{"formula": "UNi5", "sg": "F-43m", "xc": "DFT-PBEsol", "volume per atom [A^3/atom]": 12.3}
{"formula": "As2Ga2ORb2", "sg": "C2/m, No. 12", "xc": "DFT-r2SCAN", "volume per atom [A^3/atom]": 24.5}
{"formula": "BaMg10Ni4Sr", "sg": "C2/m, No. 12", "xc": "DFT-r2SCAN", "volume per atom [A^3/atom]": 22.0}
{"formula": "SiV3", "sg": "Fm-3m, No. 225", "xc": "DFT-r2SCAN", "volume per atom [A^3/atom]": 12.8, "experimental value": "SiV3 (Pm-3n): volume 13.30 Å³/atom (diffraction)"}
{"formula": "Au2MgY", "sg": "P4/mmm, No. 123", "xc": "DFT-r2SCAN", "volume per atom [A^3/atom]": 20.4}
{"formula": "Ga2Ni4VZr", "sg": "P4/mmm, No. 123", "xc": "DFT-PBEsol", "volume per atom [A^3/atom]": 12.8}
{"formula": "ScAgZrS4", "sg": "Imma", "xc": "DFT-HSE06", "volume per atom [A^3/atom]": 22.2}
{"formula": "GeLi2O2S", "sg": "Cc, No. 9", "xc": "DFT-r2SCAN", "volume per atom [A^3/atom]": 13.1}
{"formula": "Pb5Se2Te3", "sg": "I4/mmm", "xc": "DFT-r2SCAN", "volume per atom [A^3/atom]": 32.8}
{"formula": "BrCl3FrK2Rb", "sg": "Pm, No. 6", "xc": "DFT-r2SCAN", "volume per atom [A^3/atom]": 37.1}
{"formula": "Se3TeZr2", "sg": "Cc, No. 9", "xc": "HSE06+D3", "volume per atom [A^3/atom]": 28.3}
{"formula": "CV2", "sg": "Pbcn", "xc": "SevenNet-l3i5 (machine-learned potential)", "volume per atom [A^3/atom]": 11.0, "experimental value": "volume 10.99 Å³/atom (diffraction)"}
{"formula": "Ti2ZrMoSe3S5", "sg": "Cm", "xc": "rVV10", "volume per atom [A^3/atom]": 21.4}
{"formula": "Co2FeNiPd", "sg": "P-1, No. 2", "xc": "EAM (force field)", "volume per atom [A^3/atom]": 12.0}
{"formula": "Ag6AlCu3In2", "sg": "C2/m, No. 12", "xc": "DFT-r2SCAN", "volume per atom [A^3/atom]": 16.3}
{"formula": "Fe3AlInSi3", "sg": "P-1", "xc": "SevenNet-0 (machine-learned potential)", "volume per atom [A^3/atom]": 13.1}
{"formula": "AlHfZr4", "sg": "Amm2, No. 38", "xc": "DFT-PBEsol", "volume per atom [A^3/atom]": 21.1}
{"formula": "Ni3P", "sg": "Cmcm", "xc": "DFT-r2SCAN", "volume per atom [A^3/atom]": 10.7, "experimental value": "Ni3P (I-4): volume 10.98 Å³/atom (diffraction)"}
{"formula": "Cs2K2SeTe", "sg": "Imma, No. 74", "xc": "DFT-HSE06", "volume per atom [A^3/atom]": 44.4}
{"formula": "Hf6PdSb", "sg": "Pm-3", "xc": "DFT-PBEsol", "volume per atom [A^3/atom]": 20.0}
{"formula": "MoW6", "sg": "I4/mmm, No. 139", "xc": "EAM (force field)", "volume per atom [A^3/atom]": 15.9}
{"formula": "La8P4S3", "sg": "C2/m, No. 12", "xc": "DFT-PBEsol", "volume per atom [A^3/atom]": 27.1}
{"formula": "ClF3H2Na6", "sg": "Cm, No. 8", "xc": "SevenNet-l3i5 (machine-learned potential)", "volume per atom [A^3/atom]": 15.0}
{"formula": "Y2Pd5SiGe", "sg": "P4mm", "xc": "r2SCAN+SOC", "volume per atom [A^3/atom]": 17.4}